1. RuIr (P4/mmm, tetragonal): GGA-PBEsol average volume per atom 13.7 Å^3/atom
2. Fe₃CoPd₂ (P3m1, trigonal): GGA-PBE net magnetization 1.71 μB/atom
3. HfZrNb2O8 (Pm): GGA-PBE mass per unit volume 7.128 g cm⁻³, average nearest-neighbour interatomic distance 2.085 Å, lattice parameter a 5.404 Å, cell length b 3.320 Å, lattice parameter c 7.912 Å, lattice parameter β (conventional cell) 106.7 °
4. TiTaGeSi₃ (C222, orthorhombic): PET-OMat-S (machine-learned potential) (remark: without LO-TO splitting) highest-frequency Γ mode without LO–TO splitting 407 cm^-1
5. CdHg₃Zn₂O₆ (P3m1, trigonal), under 3 GPa: GGA-PBEsol average volume per atom 14.6 Å^3/atom
6. cubic lithium antimonide, (111) biaxial strain, ε = +2.4%: GLLB-SC m_e* 0.35 m₀
7. IrPt3Si4 (Pm): PET-OMat-S (machine-learned potential) bulk modulus B_0 187 GPa
8. HfZrCN (P6̄m2, hexagonal), (0001) biaxial strain, ε = -2%: GGA-PBE relative change in the (0001) interplanar spacing 0.796 %
9. CsCl-type iron monoaluminide: vdW-DF-cx average DOS within approximately ±0.2 eV of the Fermi level 1.087 states/eV per atom, spin polarization ratio near the Fermi energy -71.71 %, highest spin magnetic moment among all atomic sites 0.723 μ_B [experiment: ordered moment 0 μB (for Fe)]
10. Ba₂Hf₂O₅S (Pmmm, orthorhombic), under 12 GPa: GGA-PBE lattice parameter a 4.084 Å, cell length b 4.610 Å, lattice parameter c 8.205 Å, mass per unit volume 7.994 g cm⁻³, average nearest-neighbour interatomic distance 2.237 Å, shortest O–neighbor distance in the first coordination shell 2.023 Å
11. Ru3Co (P-6m2): PET-OMat-S (machine-learned potential) average volume per atom 13.1 Å^3/atom
12. ordered SnSe₀.₂₅S₀.₇₅ (Pm3̄m, cubic), cell parameters taken from Pb₄SeS₃: GGA-PBEsol (remark: without LO-TO splitting) highest-frequency Γ mode without LO–TO splitting 103 cm^-1
13. Pd₂Au₇Sn₃ (P3m1, trigonal): PET-OMat-S (machine-learned potential) average volume per atom 18.9 Å^3/atom
14. Si3GeO8 (P1): PBE0@PBE computed band gap 7.74 eV
15. ordered Sc₀.₅Al₀.₅N (I4₁/amd, tetragonal): GGA-PBE ΔH_f -1.43 eV/atom
16. aluminum tantalate (AlTaO₄) (P4̄m2, tetragonal): GW (G₀W₀@PBE) computed band gap 4.71 eV
17. calcite-type iron borate (R3̄c, rhombohedral): BLYP highest spin magnetic moment among all atomic sites 3.847 μ_B [experiment: ordered moment 4.7 μB (for Fe, 77 K)]
18. Li2Be2AsSb (P-6m2): PET-MAD-S 1.6 (machine-learned potential) (remark: without LO-TO splitting) highest-frequency Γ mode without LO–TO splitting 634 cm^-1
19. rock-salt tin arsenide: GGA-PBE average volume per atom 24.4 Å^3/atom
20. NiAl₂ (C2/m, monoclinic), -2.25% biaxial strain in (001), no Poisson relaxation: GGA-PBEsol average nearest-neighbour interatomic distance 2.436 Å, shortest Ni–neighbor distance in the first coordination shell 2.423 Å, longest Ni–X distance (X = first-shell neighbor) 2.790 Å
21. ordered Nb₀.₅Ta₀.₅Co (P4/mmm, tetragonal): r2SCAN+rVV10 net magnetization 0.92 μB/atom
22. LiAuO (Fddd, orthorhombic), under 20 GPa: GGA-PBEsol computed band gap 0.00 eV
23. BaPbZr₂O₆ (Pmm2, orthorhombic), +3% biaxial strain in (001), no Poisson relaxation: DFT-LDA average nearest-neighbour interatomic distance 2.199 Å, shortest O–neighbor distance in the first coordination shell 2.015 Å, longest O–X distance (X = first-shell neighbor) 2.156 Å
24. orthorhombic ZnGeN2 (Pna21): HSE06@PBE computed band gap 3.27 eV [experiment: band gap 3.3 eV (approximate value)]
25. Tl5AlBi6 (I4/mmm): PET-OMAD-S (machine-learned potential) shear modulus (VRH average) 10.54 GPa, Hill-averaged Young's modulus 29.32 GPa, single-crystal elastic constant C11 55.89 GPa, single-crystal elastic constant C12 46.31 GPa, single-crystal elastic constant C13 38.31 GPa, single-crystal elastic constant C33 49.38 GPa
26. In4Te2SeS (P3m1), -3% biaxial strain in the (0001) plane, other dimensions held: PBE+rVV10L computed band gap 0.27 eV
27. V₆FeAu (Pm3̄, cubic), under +1.2% shear between [110] and [001]: GGA-PBEsol average nearest-neighbour interatomic distance 2.342 Å, shortest Fe–neighbor distance in the first coordination shell 2.594 Å, longest Fe–X distance (X = first-shell neighbor) 2.619 Å
28. Mg3Hg3Se5S (Cm), +1.5% biaxial strain in the (001) plane: PET-OMat-S (machine-learned potential) strain energy E_s 3.115 meV atom⁻¹, average in-plane stress (tensile positive) 1.176 GPa
29. WP (P-6m2): GGA-PBE minimum optical phonon frequency ω_min at the Γ point (imaginary modes negative) 390.2 cm^-1
30. ordered Cd₀.₅Hg₀.₅Se₀.₅Te₀.₅ (Pmm2, orthorhombic): DFT-LDA ΔH_f -0.29 eV/atom
31. Hf₅N₅O₂ (C2/m, monoclinic), -1.5% axial strain along [010] at fixed cross-section: MACE-MPA-0 (machine-learned potential) strain energy E_s 4.002 meV atom⁻¹, uniaxial stress (tension positive) -7.519 GPa
32. GaAl2B3N6 (Cm), +3% uniaxial strain along [100]: GGA-PBEsol longest Ga–X distance (X = first-shell neighbor) 1.912 Å, avg. transverse strain ε_T -0.677 %